Calculated properties

Formula & Space group & Case & experiment & Method & Remark & Result \\
\hline
vacancy-ordered double perovskite Rb$_2$SnCl$_6$ & No. 225 & tin-site bismuth, 1 in 4 & - & r2SCAN meta-GGA & - & total spin magnetic moment of the cell 1 μ_B; highest spin moment of any atom 0.134 μ_B \\
ordered CoGe$_{0.25}$Si$_{0.75}$ & No. 146 & cobalt-site zinc (next to 6 Co, 1 Ge and 6 Si), 1 in 16 & - & MACE-MPA-0 (machine-learned potential) & - & energy of substitution 2.3 eV \\
SnPtSe$_4$ & No. 164 & - & - & optB88-vdW & - & electronic DOS in a window of about ±0.4 eV centered on the Fermi energy 0.208 states/eV per atom \\
La$_3$Sn & No. 221 & (111) surface, 5.8 Å film & - & GGA-PBE & - & surface energy 0.7 J m⁻² \\
ordered Hf$_{0.75}$Zr$_{0.25}$O$_2$ & No. 115 & neutral zirconium on the hafnium site (site 2 of 2), 48-atom cell & - & GGA-PBEsol & - & calculated largest gap near E$_F$ 4.349 eV; calculated gap between the highest occupied and lowest unoccupied levels 4.349 eV \\
SnSSe & No. 8 & isolated sheet, 1 layer & - & DFT-LDA & doubtful & electron effective mass 0.33 mₑ \\
Ru$_3$Ga & No. 194 & (0001) surface, 8.7 Å film & - & RPBE & - & total magnetic moment per atom 0.1 μ_B/atom \\
ZrGeTe4 & Cmc21 & - & a = 3.986, b = 15.95, c = 11.021 Å (orthorhombic layered, single crystal XRD, on the paper's own axes) & GGA-PBEsol & - & lattice constant a 3.955 Å; lattice parameter b 15.87 Å; c 10.88 Å; D$_{calc}$ 6.558 g/cm3; ⟨d$_{NN}$⟩ 2.731 Å; min. internuclear distance 2.678 Å \\
ordered GeS$_{0.5}$Se$_{0.25}$Te$_{0.25}$ & No. 8 & (010) surface, 4.0 Å film & - & GGA-PBE & - & EA 4.0 eV \\
zinc-blende InSb & - & - & volume = 33.98 Å³/atom (diffraction) & PET-OMAD-S (machine-learned potential) & - & volume per atom 35 Å³ per atom \\
LaSeBr & Pnma & (010) surface, 6.8 Å film & - & PET-MAD-S 1.6 (machine-learned potential) & - & surface energy 0.3 J m⁻² \\
BAs & P63/mmc & sheet, 4 layers & - & GGA-PBE & - & work function 4.8 eV \\
Mo$_2$WO$_9$ & No. 164 & - & - & GGA-PBEsol & doubtful: the cell and its end members may not have kept one structure & alloy formation enthalpy from the Pm$\bar{3}$m parent compounds WO$_3$ and MoO$_3$ 1.706 meV atom⁻¹ \\
beta-Si3N4 & P63/m & Bi substituting for Si, 1 in 12 & - & DFT-LDA & doubtful & total spin magnetic moment of the cell 0.500 μ_B; highest spin moment of any atom 0.075 μ_B \\
ordered Sn$_{0.0625}$Ge$_{0.9375}$ & No. 156 & germanium-site arsenic (site 5 of 15), 1 in 45 & - & r2SCAN meta-GGA & - & energy of substitution 0.5 eV \\
Sb$_4$SeS$_3$I$_4$ & No. 6 & - & - & HSE06@PBE & - & calculated band gap 2.1 eV \\
Ag$_3$Cd & No. 194 & (0001) surface, 9.5 Å film & - & GGA-PBEsol & - & ⟨d$_{NN}$⟩ 2.881 Å; film thickness measured between the outermost atomic centers 7.343 Å; min. internuclear distance 2.875 Å \\
WSSe & - & neutral sulfur monovacancy (site 2 of 3) in a sheet, 27-atom cell & - & PW91 & doubtful & E$_{vac}$ − E$_{VBM}$ 5.6 eV \\
GaAlO$_3$ & No. 148 & gallium-site tin, 1 in 8 & - & GGA-PBE & - & lattice constant a 4.982 Å; c 13.54 Å; average bond length at the dopant site (6 nearest neighbors) 2.190 Å; per-atom volume change ΔV/V$_0$ 3.053 % \\
MoPb$_2$ & No. 180 & (0001) surface, 12.6 Å film & - & B3LYP & doubtful: the cell's symmetry or starting geometry may have kept it from a lower structure & work function 3.9 eV \\
Al$_3$NPAs & No. 44 & - & - & r2SCAN meta-GGA & - & volume per atom 17 Å³ per atom \\
ordered CdSe$_{0.5}$Te$_{0.5}$ & No. 156 & (11$\bar{2}$0) surface, 4.4 Å film & - & DFT-LDA & - & E$_{vac}$ − E$_{VBM}$ 5.8 eV \\
MnFe$_5$Se$_6$ & No. 164 & iron-site indium (site 2 of 3), 20% In & - & DFT-LDA & - & average bond length at the dopant site (8 nearest neighbors) 3.250 Å; per-atom volume change ΔV/V$_0$ 15.91 % \\
GeSn3O8 & Immm & - & - & GGA-PBE & - & formation energy from the elements -1.6 eV atom⁻¹ \\